Computed values

1. La2MoO6 (No. 121), at 6 GPa: HSE06 calculated energy gap 4.9 eV [measured: La2MoO6 (I-42m) at ambient pressure: band gap = 3.65 eV (powder, absorption edge from reflection spectrum)]
2. CdPtSn (F-43m), on the lattice of MgPtSn: AM05 calculated energy gap 0.0 eV
3. Al4Se4TeS (Pmm2): GW (G0W0@r2SCAN) calculated energy gap 3.9 eV
4. germanium(IV) oxide (No. 61): HSE06 (remark: doubtful: it includes the strain energy of another functional's geometry) E_form -1.7 eV per atom [measured: GeO2 (phase not stated): formation enthalpy = -2.005 eV/atom (crystalline)]
5. Sc2Co9Ga (No. 123): SCAN+rVV10 density of electronic states g(E) within roughly 0.4 eV on either side of the Fermi level 0.433 states/eV per atom, spin polarisation near the Fermi level -57.89 %, highest spin magnetic moment among all atomic sites 1.636 μ_B
6. AsOF (No. 9): HSE06+D3 lattice constant a 4.621 angstrom, b-axis length 9.848 angstrom, lattice parameter c 4.590 angstrom, D_calc 3.498 g/cm3, mean distance to the closest neighbouring atom 1.773 angstrom, ∠(a, c) of the conventional cell 92.24 deg
7. C18H18Br2N2O2 (No. 2), at 1 GPa: evGW@r2SCAN calculated lowest direct bandgap 6.124 eV
8. CoPd2PtGe8 (No. 5): PBEsol E_form -0.3 eV per atom
9. Hf3Cu (No. 123): HSE06 volume 20 Å³ per atom
10. TaPt3 (Fm-3m): HISS lowest ω_opt(Γ) (< 0 if imaginary) 86.52 cm⁻¹
11. TiCoNi2Al4 (No. 123): PET-OMat-S (machine-learned potential) volume 13 Å³ per atom
12. In2Al4As5P (P3m1), on the lattice of Ga2Al4As5P: SevenNet-l3i5 (machine-learned potential) B0 82 GPa
13. KCoAu3C6N6 (No. 149): LDA (remark: doubtful: the run may have ended in a false, metastable or unconverged electronic or spin state) net magnetic moment μ 0.1 μB/atom
14. silver(I) perrhenate (No. 110): r²SCAN calculated energy gap 2.9 eV
15. HfSi3O8 (No. 12): AM05 electron band mass 0.86 m0
16. Sr2PdLi (No. 123): r²SCAN E_form -0.3 eV per atom